Calculated properties

TiSiN₂O (P2₁, monoclinic) by PBE -> density 2.769 g/cc, mean nearest-neighbour (NN) spacing 1.722 Å, lattice constant a 5.623 Å, lattice constant b 5.069 Å, unit-cell parameter c 5.691 Å, conventional unit cell angle β 117.5 °
TiWAlSn₃ (Cc, monoclinic) by revTPSS -> D(E) averaged from about 0.4 eV below to about 0.4 eV above EF 0.565 states/eV per atom
SnSi₂GeO₈ (P-1, triclinic) by r2SCAN -> cell volume per atom 9.2 Å³ per atom
C49 TiSi2 (Cmcm), (001) surface, 7.1 Å film by PBE -> WF 4.44 eV [experiment: TiSi2 (Fddd): work function = 4 eV (approximate mid-value of reported values)]
TaRe₂ (I4/mmm, tetragonal) by PBEsol -> lattice constant a 3.148 Å, unit-cell parameter c 9.410 Å
alpha-KHF2 (I4/mcm), (100) surface, 10.9 Å film by LDA -> electron affinity χ 1.61 eV
PdNiGeSi (Pmn21), (100) surface, 5.2 Å film by SevenNet-0 (machine-learned potential) -> γ_surf 0.91 J/m²
GaSe (P-6m2), sheet, 1 layer by PBE+D3(BJ) -> calculated band-gap energy 2.04 eV [experiment: GaSe (monolayer, P-6m2): band gap = 3.5 eV (monolayer, film, scanning tunnelling spectroscopy)]
Rb₂PtC₂ (P-3m1, trigonal) by r2SCAN -> enthalpy of formation -0.21 eV atom⁻¹
wurtzite ZnTe (P6₃mc, hexagonal), with +1% equibiaxial strain applied parallel to (0001) by PBE+D3 -> calculated maximum gap around the Fermi energy 1.355 eV, calculated gap between the highest occupied and lowest unoccupied levels 1.355 eV [experiment: ZnTe (P63mc): band gap = 2.3 eV (nanostructure, micro-photoluminescence of single nanowires at room temperature)]
Ga2NP (Pmn21) by PW91 -> calculated band-gap energy 0.00 eV
Ga₃P₂As (Cmc2₁, orthorhombic), (110) slab, 11.4-Å-thick slab by r2SCAN+D3(BJ) -> electron affinity χ 3.85 eV
ordered Ge₀.₅Si₀.₅O₂ (P2₁, monoclinic), (100) slab, 4.4-Å-thick slab by HSE06@PBE -> E_vac − E_VBM 9.74 eV
CdCl₂ (R-3m, rhombohedral), two-dimensional structure, 1 monolayer by HSE06@PBE -> electron affinity χ 3.68 eV
1H-CaAlSi, (11-20) slab, 6.3-Å-thick slab by PBE+D3 -> D(E) averaged from about 0.2 eV below to about 0.2 eV above EF 0.507 states/eV per atom
Bi₂Sb₂Te₅Se, two-dimensional structure by r2SCAN (remark: doubtful: it includes the strain energy of another functional's geometry) -> enthalpy of mixing from the two-dimensional end members BiSbTe₃ and BiSbSe₃ of the same structure type 13.97 meV/atom